In experiments on BiB3O6 (C2), the bulk modulus is 38 GPa (high-pressure powder XRD). r2SCAN meta-GGA gives α-BiB3O6 [C2] a bulk modulus of 52 GPa. r2SCAN meta-GGA predicts that orthorhombic Na2CuAs [Cmcm] has a bulk modulus of 34 GPa. r2SCAN meta-GGA predicts that orthorhombic Sr2AuSi3 [Pmma] has a bulk modulus of 70 GPa. r2SCAN meta-GGA predicts that cubic ScTiNi2 [Fm-3m] has a bulk modulus of 136 GPa. r2SCAN meta-GGA predicts that BeBO3 [P21/c] has a bulk modulus of 78 GPa. r2SCAN meta-GGA predicts that monoclinic ZnAl3ZrN5 [P2_1] has a bulk modulus of 183 GPa. r2SCAN meta-GGA gives triclinic AlVO4 [P-1] a bulk modulus of 122 GPa. DFT (PBEsol) gives cubic CoNiBe2 [Fm-3m] a bulk modulus of 210 GPa. r2SCAN meta-GGA predicts that orthorhombic CoFe2Te3 [Pmmn] has a bulk modulus of 16 GPa. r2SCAN+U+rVV10 gives delafossite CuCoO2 [R-3m] a bulk modulus of 210 GPa. r2SCAN+U predicts that orthorhombic Er2VO5 [Pnma] has a bulk modulus of 151 GPa. r2SCAN meta-GGA gives Ta3V3C [I41/amd] a bulk modulus of 202 GPa.